First-principles data

DFT-PBEsol gives Ta3NbPt5 (Imm2) an atomic volume of 16.0 A^3/atom.
DFT-PBEsol predicts that ordered Sc4PTe0.5Se0.5S2 (C2/m) has an atomic volume of 18.7 A^3/atom.
r2SCAN+rVV10 predicts that Mo2TiSe3Te3 (Cm) has an atomic volume of 23.9 A^3/atom.
hybrid DFT (HSE06) gives ordered NaCl0.8Br0.2 (C2/m) an atomic volume of 23.4 A^3/atom.
PET-OMAD-S (machine-learned potential) predicts that InAlN2 (Pna21) has an atomic volume of 12.7 A^3/atom.
DFT-PBEsol predicts that BaIrRhSi2 (I-4m2) has an atomic volume of 19.6 A^3/atom.
PET-OMat-S (machine-learned potential) predicts that Pt4Ag (C2/m) has an atomic volume of 15.9 A^3/atom.
DFT (LDA) predicts that HfGeO4 (I41/amd) has an atomic volume of 11.4 A^3/atom. In experiments on HfGeO4 (I41/a), the volume is 10.34 Å³/atom (diffraction).